| Formula | Symmetry | Case | Theory | Remark | Result | measured |
|---|---|---|---|---|---|---|
| NaBaHgAs | F-43m, cubic | - | hybrid DFT (HSE06) | - | lattice constant a 7.775 Å; density 6.160 g/cm³; mean distance to the nearest neighbour 3.367 Å | - |
| ordered Sc0.75In0.25N | P4/mmm, tetragonal | +1% uniaxial strain along [001] | DFT (r2SCAN) | - | lattice constant a 3.206 Å; lattice constant c 9.230 Å; density 5.352 g/cm³; mean distance to the nearest neighbour 2.255 Å; shortest distance from Sc to its first shell of neighbours 2.234 Å; longest distance from Sc to its first shell of neighbours 2.343 Å | - |
| Al2BP3 | P3m1 | - | DFT (r2SCAN) | - | lattice constant a 3.653 Å; lattice constant c 9.123 Å; density 2.483 g/cm³; mean distance to the nearest neighbour 2.172 Å; shortest distance from B to its first shell of neighbours 1.972 Å; longest distance from B to its first shell of neighbours 2.198 Å | - |
| GaAl4As2Sb3 | I-4m2 | - | DFT (r2SCAN) | - | lattice constant a 4.239 Å; lattice constant c 29.79 Å; density 4.298 g/cm³; mean distance to the nearest neighbour 2.577 Å | - |
| TaMo3CN | Cm | - | DFT (r2SCAN) | - | lattice constant a 10.05 Å; lattice constant b 2.942 Å; lattice constant c 5.167 Å; density 10.92 g/cm³; mean distance to the nearest neighbour 2.111 Å; β of the conventional cell 99.80 ° | - |
| RuO2 | P42/mnm, tetragonal | +1% biaxial strain in the (110) plane | DFT (r2SCAN) | - | lattice constant a 4.491 Å; lattice constant c 3.139 Å; density 6.982 g/cm³; mean distance to the nearest neighbour 1.942 Å; shortest distance from O to its first shell of neighbours 1.930 Å; longest distance from O to its first shell of neighbours 2.003 Å | unstrained RuO2 (rutile, P42/mnm): density 6.97 g/cm³; unstrained RuO2 (tetragonal, P42/mnm): a = 4.51, c = 3.11 Å |
| Be2Zn3Se4Te | R3m, rhombohedral | -2% biaxial strain in the (11-20) plane | hybrid DFT (HSE06) | - | lattice constant a 3.901 Å; lattice constant c 47.50 Å; density 5.148 g/cm³; mean distance to the nearest neighbour 2.348 Å; shortest distance from Be to its first shell of neighbours 2.191 Å; longest distance from Be to its first shell of neighbours 2.419 Å | - |
| PtCu | P4mm, tetragonal | - | DFT (r2SCAN) | - | lattice constant a 2.755 Å; lattice constant c 10.61 Å; density 16.00 g/cm³; mean distance to the nearest neighbour 2.577 Å | PtCu (hongshiite, R-3m): density 15.75 g/cm³ |
| HP1-SiS2 | - | - | HSE06+D3 | - | lattice constant a 6.383 Å; lattice constant b 7.893 Å; lattice constant c 5.856 Å; density 2.137 g/cm³; mean distance to the nearest neighbour 2.123 Å; β of the conventional cell 103.8 ° | SiS2 (Ibam): density 2020 kg/m³ (298 K) |
| NiPt | C2/m, monoclinic | - | DFT (r2SCAN) | - | lattice constant a 4.681 Å; lattice constant b 2.701 Å; lattice constant c 4.513 Å; density 15.74 g/cm³; mean distance to the nearest neighbour 2.630 Å; mean distance from Pt to its 12 nearest neighbours 2.666 Å | - |
| HfPt2Se3Te3 | P3m1 | - | r2SCAN+D3(BJ) | - | lattice constant a 3.846 Å; lattice constant c 17.24 Å; density 8.936 g/cm³; mean distance to the nearest neighbour 2.661 Å | - |
| ZrSn2 | Fddd, orthorhombic | - | DFT (r2SCAN) | - | lattice constant a 5.676 Å; lattice constant b 9.662 Å; lattice constant c 9.969 Å; density 7.986 g/cm³; mean distance to the nearest neighbour 2.975 Å | a = 5.643, b = 9.574, c = 9.927 Å (C54 (TiSi2 type), powder XRD, on the paper's own axes) |
| Ba2Fe2OS2F2 | I4/mmm, tetragonal | - | DFT (r2SCAN) | - | lattice constant a 4.104 Å; lattice constant c 19.23 Å; density 5.171 g/cm³; mean distance to the nearest neighbour 2.429 Å | a = 4.124, c = 19.088 Å (diffraction) |
| ZrSe2I2 | C2/m, monoclinic | -1% biaxial strain in the (001) plane | r2SCAN+D3(BJ) | - | lattice constant a 7.224 Å; lattice constant b 12.65 Å; lattice constant c 7.535 Å; density 5.181 g/cm³; mean distance to the nearest neighbour 2.652 Å; shortest distance from Zr to its first shell of neighbours 2.728 Å | - |
| AuGaTe2 | I-42d, tetragonal | +1.2% uniaxial strain along [110] | DFT (PBEsol) | - | lattice constant a 6.245 Å; lattice constant c 12.16 Å; density 7.314 g/cm³; mean distance to the nearest neighbour 2.665 Å; shortest distance from Ga to its first shell of neighbours 2.652 Å; longest distance from Ga to its first shell of neighbours 2.659 Å | - |
| MgP4 | P21/c | - | hybrid DFT (HSE06) | - | lattice constant a 5.168 Å; lattice constant b 5.089 Å; lattice constant c 7.538 Å; density 2.510 g/cm³; mean distance to the nearest neighbour 2.266 Å; β of the conventional cell 98.48 ° | a = 5.144, b = 5.085, c = 7.526 Å (on the paper's own axes), density 2.56 g/cm³ (CdP4 type, powder, directly measured density) |
| ordered CdS0.25Se0.75 | Pmn21, orthorhombic | - | hybrid DFT (HSE06) | - | lattice constant a 8.604 Å; lattice constant b 7.452 Å; lattice constant c 7.009 Å; density 5.311 g/cm³; mean distance to the nearest neighbour 2.592 Å; shortest distance from Cd to its first shell of neighbours 2.554 Å | - |
| zircon-type ScVO4 | I41/amd | - | hybrid DFT (HSE06) | - | lattice constant a 6.775 Å; lattice constant c 6.098 Å; density 3.794 g/cm³; mean distance to the nearest neighbour 1.764 Å; shortest distance from Sc to its first shell of neighbours 2.134 Å; longest distance from Sc to its first shell of neighbours 2.359 Å | a = 6.779, c = 6.132 Å (powder X-ray diffraction), density 3600 kg/m³ |
| NiSbTe | P3m1 | - | rVV10 | - | lattice constant a 3.946 Å; lattice constant c 5.285 Å; density 7.177 g/cm³; mean distance to the nearest neighbour 2.604 Å | - |
| W3Mo | Pm-3n | - | DFT (r2SCAN) | - | lattice constant a 5.054 Å; density 16.66 g/cm³; mean distance to the nearest neighbour 2.601 Å | - |
| NaTaOCl4 | C2, monoclinic | - | rVV10 | - | lattice constant a 12.38 Å; lattice constant b 3.881 Å; lattice constant c 6.870 Å; density 3.806 g/cm³; mean distance to the nearest neighbour 2.353 Å; β of the conventional cell 107.0 ° | - |
| skippenite (Bi2Se2Te) | R-3m | - | r2SCAN+D3(BJ) | - | lattice constant a 4.233 Å; lattice constant c 29.81 Å; density 7.577 g/cm³; mean distance to the nearest neighbour 2.941 Å; shortest distance from Bi to its first shell of neighbours 2.868 Å; longest distance from Bi to its first shell of neighbours 3.233 Å | a = 4.183, c = 29.137 Å (tetradymite-type), density 7.94 g/cm³ (skippenite, calculated from X-ray cell) |
| In2AlAsSb2 | I-4m2, tetragonal | - | DFT (r2SCAN) | - | lattice constant a 4.442 Å; lattice constant c 18.84 Å; density 5.136 g/cm³; mean distance to the nearest neighbour 2.678 Å; shortest distance from As to its first shell of neighbours 2.674 Å; longest distance from As to its first shell of neighbours 2.674 Å | - |
| Pt2CuGa | Cmmm, orthorhombic | - | DFT (PBEsol) | - | lattice constant a 5.587 Å; lattice constant b 6.995 Å; lattice constant c 2.826 Å; density 15.74 g/cm³; mean distance to the nearest neighbour 2.647 Å | - |
| Pb2CdSSe2 | Imm2 | - | DFT (r2SCAN) | - | lattice constant a 4.169 Å; lattice constant b 6.014 Å; lattice constant c 12.60 Å; density 7.537 g/cm³; mean distance to the nearest neighbour 2.884 Å | - |
| Ba2As | Fm-3m, cubic | - | DFT (r2SCAN) | - | lattice constant a 7.849 Å; density 4.803 g/cm³; mean distance to the nearest neighbour 3.399 Å | - |
| ZrS2 | C2/m | - | DFT (r2SCAN) | - | lattice constant a 18.90 Å; lattice constant b 3.712 Å; lattice constant c 5.946 Å; density 3.711 g/cm³; mean distance to the nearest neighbour 2.540 Å; β of the conventional cell 90.74 ° | ZrS2 (hexagonal, P-3m1): density 3.87 g/cm³ |
| CaCu3Si | I4mm, tetragonal | - | DFT (r2SCAN) | doubtful: two programs disagree under PBEsol | lattice constant a 4.203 Å; lattice constant c 9.167 Å | - |
| ordered Zn0.25Hg0.75Te | Amm2, orthorhombic | - | DFT (r2SCAN) | - | lattice constant a 4.558 Å; lattice constant b 9.137 Å; lattice constant c 12.94 Å; density 7.257 g/cm³; mean distance to the nearest neighbour 2.752 Å | - |
| wurtzite ZnO | - | - | hybrid DFT (HSE06) | - | lattice constant a 3.250 Å; lattice constant c 5.222 Å; density 5.658 g/cm³; mean distance to the nearest neighbour 1.977 Å; shortest distance from Zn to its first shell of neighbours 1.977 Å; longest distance from Zn to its first shell of neighbours 1.987 Å | a = 3.25, c = 5.213 Å (wurtzite, 298 K), density 5.66 g/cm³ (300 K) |
| Sn2Ge4SiC | Fmm2, orthorhombic | +0.8% uniaxial strain along [001] | DFT (r2SCAN) | - | lattice constant a 7.850 Å; lattice constant b 7.944 Å; lattice constant c 11.28 Å; density 5.364 g/cm³; mean distance to the nearest neighbour 2.261 Å; shortest distance from C to its first shell of neighbours 2.065 Å | - |
| Pb3Sn2Se2Te3 | R3m, rhombohedral | - | DFT (PBEsol) | - | lattice constant a 4.416 Å; lattice constant c 54.05 Å; density 7.640 g/cm³; mean distance to the nearest neighbour 3.085 Å | - |